At the r2SCAN level, Rb2RuClBr5 (space group I4mm) (on the lattice of Cs2RuClBr5) shows a wavenumber of the lowest-lying optical phonon at the Brillouin zone centre (negative if imaginary) of -51.53 cm-1.
According to r2SCAN, NaAlPH (space group P63mc) has a wavenumber of the lowest-lying optical phonon at the Brillouin zone centre (negative if imaginary) of 82.84 cm-1.
At the r2SCAN level, Ba2SnGe (barium tin germanide) (space group Amm2) (biaxially strained by +2.25% in the (001) plane) shows a wavenumber of the lowest-lying optical phonon at the Brillouin zone centre (negative if imaginary) of 62.72 cm-1.
At the r2SCAN level, intermetallic RuIn3 (space group P42/mnm) (biaxially strained by +1.2% in the (110) plane) shows a wavenumber of the lowest-lying optical phonon at the Brillouin zone centre (negative if imaginary) of 46.87 cm-1, an average lattice thermal conductivity at room temperature of 3.589 W m⁻¹ K⁻¹, a κL perpendicular to c at room temperature of 3.774 W m⁻¹ K⁻¹, a lattice contribution to the c-axis thermal conductivity at room temperature of 3.218 W m⁻¹ K⁻¹ and a directionally averaged lattice thermal conductivity at room temperature without isotope scattering of 3.601 W m⁻¹ K⁻¹. In the lab, unstrained RuIn3 (P42/mnm) shows a thermal conductivity of 2 W/(m K) (polycrystal, 290 K, steady state). In the lab, unstrained RuIn3 (P42/mnm) shows a thermal conductivity of 5.5 W/(m K) (300 K, less the electrons' part, lattice part).
At the r2SCAN level, CaPb2SnTe4 (calcium lead tin telluride) (space group P4/mmm) (in the unit cell of SrPb2SnTe4) shows a wavenumber of the lowest-lying optical phonon at the Brillouin zone centre (negative if imaginary) of -57.88 cm-1.
At the PBEsol level, In3Ga3AlAs7 (indium gallium aluminum arsenide) (space group R3m) shows a wavenumber of the lowest-lying optical phonon at the Brillouin zone centre (negative if imaginary) of 27.84 cm-1, an average lattice thermal conductivity at room temperature of 13.94 W m⁻¹ K⁻¹, a κL perpendicular to c at room temperature of 15.62 W m⁻¹ K⁻¹, a lattice contribution to the c-axis thermal conductivity at room temperature of 10.58 W m⁻¹ K⁻¹ and a directionally averaged lattice thermal conductivity at room temperature without isotope scattering of 14.01 W m⁻¹ K⁻¹.
At the PBEsol level, intermetallic MgTiAuPd (space group F-43m) shows a wavenumber of the lowest-lying optical phonon at the Brillouin zone centre (negative if imaginary) of 71.76 cm-1.
According to PET-OMAD-S (machine-learned potential), Sc3N2 (scandium nitride) (space group P-3m1) has a wavenumber of the lowest-lying optical phonon at the Brillouin zone centre (negative if imaginary) of 146.0 cm-1.
According to MEAM (force field), L12 PdCu3 (pressurized to 4.5 GPa) has a wavenumber of the lowest-lying optical phonon at the Brillouin zone centre (negative if imaginary) of 132.9 cm-1.
At the PBEsol level, intermetallic Sr2Ag6AlGa3 (space group P-6m2) shows a wavenumber of the lowest-lying optical phonon at the Brillouin zone centre (negative if imaginary) of 57.16 cm-1.
At the PET-OMat-S (machine-learned potential) level, CsCo2P2 (cesium cobalt phosphide) (space group I4/mmm) (under uniaxial strain of +1.6% in the [001] direction, other dimensions fixed) shows a wavenumber of the lowest-lying optical phonon at the Brillouin zone centre (negative if imaginary) of 60.08 cm-1.
At the PBEsol level, La3Se2SF3 (space group R32) shows a wavenumber of the lowest-lying optical phonon at the Brillouin zone centre (negative if imaginary) of 94.04 cm-1.